Task: estimate the GGA-PBEsol result for ordered K$_2$S$_{0.5}$Se$_{0.5}$ (P4/mmm) (remark: doubtful).
Answer: harmonic mean of the directional hole effective masses 2.782 m0

Task: estimate the HSE result for BaSrS$_2$O$_8$ (R$\bar{3}$) (15 GPa).
Answer: calculated VBM–CBM gap 8.83 eV

Q: What does r²SCAN give for ZrGa$_2$ (Cmcm)?
A: The atomic volume is 18.3 Å³/atom.
As measured, ZrGa2 (Cmmm) has a volume of 17.69 Å³/atom (diffraction).

Task: estimate the vdW-DF-cx result for BaPt$_3$ (R$\bar{3}$m) (remark: doubtful).
Answer: average Fermi velocity 5.428 10⁵ m/s